Calculated properties

## KMg₄Sb₃ (R3̄m)
PBE results
average volume per atom: 31 A^3/atom

## Y₂RhSi₂ (C2/m)
r²SCAN results
average volume per atom: 20 A^3/atom

## MgCuGe (Pnma)
r²SCAN results
average volume per atom: 16 A^3/atom

## beta-zirconium nitride bromide
r2SCAN+D3 results
average volume per atom: 19 A^3/atom
measured: ZrNBr (Pmmn): volume = 21.37 Å³/atom (diffraction)

## Tl2TiF6 (Fm-3m)
r2SCAN+rVV10 results
average volume per atom: 17 A^3/atom

## NaZnP (P6̄2m)
LAK results
average volume per atom: 18 A^3/atom

## LiYbSb (Pnma)
r2SCAN+rVV10 results
average volume per atom: 23 A^3/atom

## Ti2VC2 (Fddd)
r²SCAN results
average volume per atom: 11 A^3/atom